Simulation summary

hybrid DFT (HSE06) gives trigonal magnesium lead tin sulfide MgPb<sub>3</sub>Sn<sub>2</sub>S<sub>6</sub> (No. 156) a calculated min. direct gap of 0.502 eV.
mBJ gives orthorhombic Ge<sub>2</sub>N<sub>2</sub>O (No. 36) ([100] axis strained uniaxially by +1.5%) a calculated min. direct gap of 4.653 eV.
SevenNet-l3i5 (machine-learned potential) gives tetragonal intermetallic ZrPt<sub>5</sub>Co<sub>2</sub> (No. 139) a formation energy from the elements of -0.51 eV atom⁻¹.
WC predicts that trigonal In<sub>2</sub>Al<sub>4</sub>As<sub>5</sub>Bi (No. 156) (remark: doubtful: it includes the strain energy of another functional's geometry) has a formation energy from the elements of -0.23 eV atom⁻¹.
DFT (PBEsol) predicts that cubic intermetallic CaMnAu<sub>2</sub> (No. 225) has a min. optical phonon freq. at Γ (imag. as negative) of 56.64 cm-1.
EAM (force field) gives Ni8Zr5Ti3 (I4/mmm) (+0.75% shear strain between [100] and [001]) an E<sub>strain</sub> of 0.223 meV per atom and a shear stress of 0.635 GPa.
rSCAN gives Ca2AgCuS2F2 (P-4m2) (remark: doubtful: it includes the strain energy of another functional's geometry) a formation energy from the elements of -2.22 eV atom⁻¹.
hybrid DFT (HSE06) gives tetragonal Au<sub>2</sub>BeSiTe<sub>4</sub> (No. 121) (remark: doubtful) a calculated electronic band gap of 0.30 eV.
PET-MAD-S 1.6 (machine-learned potential) predicts that monoclinic intermetallic Cd<sub>7</sub>Al<sub>3</sub> (No. 12) has a formation energy from the elements of 0.12 eV atom⁻¹.
DFT (PBEsol) predicts that Li2ZnSnS4 (P-42c) has an average volume per atom of 20.9 Å3/atom.
SCAN predicts that Sc3CuPd (P2/m) has a near-Fermi-level density of states (DOS, window half-width ≈ 0.2 eV) of 0.845 states/eV per atom.
DFT (r2SCAN) predicts that orthorhombic HgGeSe (No. 31) (+3.6% biaxial strain parallel to (001), zero out-of-plane strain) (remark: doubtful: it relaxed to a cell whose proportions differ from the given one's by over 8%) has a calculated electronic band gap of 0.95 eV.
DFT (PBEsol) gives tetragonal magnesium scandium nitride Mg<sub>4</sub>Sc<sub>2</sub>N (No. 139) a near-Fermi-level density of states (DOS, window half-width ≈ 0.2 eV) of 1.053 states/eV per atom, a G<sub>VRH</sub> of 34.52 GPa, a VRH-averaged elastic modulus E of 86.12 GPa, a second-order elastic constant C<sub>11</sub> of 97.49 GPa, a second-order elastic constant C<sub>12</sub> of 50.62 GPa and a second-order elastic constant C<sub>13</sub> of 36.07 GPa.
r2SCAN+D3(BJ) predicts that triclinic C<sub>10</sub>H<sub>6</sub>Cl<sub>2</sub>AuI<sub>4</sub>N<sub>2</sub> (No. 2) (-1% biaxial strain parallel to (001)) has a unit-cell parameter a of 6.647 Å, a b lattice parameter of 8.502 Å, a lattice constant c of 8.911 Å, a mass per unit volume of 3.492 g cm⁻³, a mean nearest-neighbor separation of 1.465 Å and a min. H–1NN distance of 1.080 Å.
DFT (PBEsol) gives V4CrRu3 (P4/mmm) an average volume per atom of 12.8 Å3/atom.
EAM (force field) predicts that cubic intermetallic TiNi<sub>3</sub> (No. 225) (remark: without LO-TO splitting) has a highest optical phonon frequency at Γ of 293 cm-1.
SevenNet-l3i5 (machine-learned potential) gives cubic intermetallic Cd<sub>3</sub>In (No. 221) (+0.8% biaxial strain parallel to (001)) an average volume per atom of 24.3 Å3/atom.
DFT (PBEsol) gives tetragonal intermetallic Ru<sub>2</sub>Co<sub>3</sub>PtAl<sub>6</sub> (No. 123) a min. optical phonon freq. at Γ (imag. as negative) of 65.26 cm-1.
PET-OMat-S (machine-learned potential) gives rhombohedral intermetallic MgTa<sub>2</sub>Pt<sub>4</sub>Zn (No. 166) an average volume per atom of 16.4 Å3/atom.
DFT (r2SCAN) predicts that Sn5Pb3Si2 (Imm2) (-3% biaxial strain in the (010) plane) (remark: doubtful) has an E<sub>strain</sub> of 14.93 meV per atom.
HSEsol gives PdAg3Au3In5 (P3m1) a near-Fermi-level density of states (DOS, window half-width ≈ 0.4 eV) of 0.316 states/eV per atom.
DFT (r2SCAN) predicts that tetragonal ordered Ta<sub>0.5</sub>Nb<sub>0.5</sub>Rh<sub>3</sub> (No. 123) (-4.5% biaxial strain parallel to (001), zero out-of-plane strain) has a mean nearest-neighbor separation of 2.611 Å, a min. Rh–1NN distance of 2.611 Å and a maximum first-shell bond length around rhodium of 2.676 Å.
DFT (PBEsol) gives tetragonal intermetallic ZrTaV<sub>4</sub> (No. 119) an energy difference ΔE with respect to the Pmma ordered configuration of 12.78 meV per atom.
hybrid DFT (HSE06) predicts that Lu2ScAlO6 (C2/m) (-3% uniaxial strain along [010]) has a calculated min. direct gap of 5.468 eV and an orientationally averaged effective hole mass (harmonic average) of 1.059 m_e.
PET-MAD-S 1.6+D3(BJ) (machine-learned potential) gives triclinic As<sub>2</sub>S<sub>3</sub> (No. 2) ([010] axis strained uniaxially by +1%) an average volume per atom of 24.8 Å3/atom. Experimentally, unstrained As2S3 (P-1) has a volume of 24.42 Å³/atom (diffraction).
WC predicts that tetragonal HgMgGe<sub>2</sub>P<sub>4</sub> (No. 82) ([001] axis strained uniaxially by +2.4%) has a CBM effective mass of 0.09 m_e.
hybrid DFT (HSE06) gives tetragonal potassium aluminum telluride KAlTe<sub>2</sub> (No. 84) (-3% biaxial strain parallel to (001)) a calculated min. direct gap of 3.033 eV, an orientationally averaged effective hole mass (harmonic average) of 0.890 m_e, an E<sub>strain</sub> of 3.231 meV per atom and an average in-plane stress (tensile positive) of -0.397 GPa.
SevenNet-0 (machine-learned potential) gives tetragonal MoSiC<sub>2</sub> (No. 115) (at 7.5 GPa) an average volume per atom of 11.2 Å3/atom.
PET-OMat-S (machine-learned potential) predicts that orthorhombic magnesium gallium telluride MgGa<sub>2</sub>Te<sub>4</sub> (No. 39) has an average volume per atom of 33.4 Å3/atom.
HSEsol predicts that La4Co4AlGa (C2) has a calculated electronic band gap of 0.00 eV.
CAM-B3LYP predicts that tetragonal InTl<sub>2</sub>Br<sub>4</sub>Cl (No. 107) (using the Cs<sub>2</sub>InBr<sub>4</sub>Cl cell parameters) has a calculated electronic band gap of 6.70 eV.
HSE06+D3 gives C16H10HgN4S4 (C2) (at 2 GPa) a unit-cell parameter a of 22.61 Å, a b lattice parameter of 4.703 Å, a lattice constant c of 7.835 Å, a mass per unit volume of 2.484 g cm⁻³, a mean nearest-neighbor separation of 1.256 Å and a min. S–1NN distance of 1.629 Å. Experimentally, C16H10HgN4S4 (C2) has a = 23.066, b = 5.003, c = 8.022 Å (single crystal, 105 K, single-crystal diffraction, on the paper's own axes).